| Formula | Space group | System | Functional | Remark | Result | experiment |
|---|---|---|---|---|---|---|
| cesium auride (CsAu) | Pm-3m | -1% isotropic strain within the (001) plane | DFT (PBEsol) | - | K0 16 GPa | - |
| A15 SbTa3 | - | - | DFT (PBEsol) | - | resistivity ρ at 300 K 56 μΩ·cm | - |
| MoGeSi | I4mm | - | DFT (PBE) | - | density of electronic states g(E) within roughly 0.2 eV on either side of the Fermi level 0.137 states/eV per atom; free-carrier plasma energy averaged over all directions 2.188 eV; ab-plane unscreened plasma frequency 2.028 eV; c-axis unscreened plasma energy 2.476 eV; direction-averaged ρλ 56.12 10⁻¹⁶ Ω m²; ρ0λ within the basal plane 63.27 10⁻¹⁶ Ω m² | - |
| AlMoNbTi | F-43m | same cell size and shape as TiNbMoRu | DFT (LDA) | - | mean magnitude of the group velocity on the Fermi surface 2.412 10⁵ m/s | - |
| aluminum chloride (AlCl3) | R-3c | - | DFT (PBEsol) | doubtful | Hill-averaged Poisson ratio 0.177 | - |
| MgZnTe2 | P-4m2 | - | DFT (LDA) | - | Voigt–Reuss–Hill shear modulus 16.77 GPa; E_Hill 44.85 GPa; highest Γ-point phonon frequency of the simulation cell 281.3 cm^-1; mixing energy relative to ZnTe and MgTe in the F-43m structure 20.78 meV per atom; Hill-averaged Poisson ratio 0.337; longitudinal acoustic velocity (polycrystalline average) 3.764 km/s | - |
| BeS2Zn | P-4m2 | uniaxially strained by +1% along [100], zero transverse strain | DFT (PBE) | doubtful | conduction-band effective mass 0.38 m₀ | - |
| PtGe | P63mc | - | DFT (PBEsol) | - | mean atomic volume 17 Å³/atom | PtGe (Pnma): volume = 16.14 Å³/atom (diffraction) |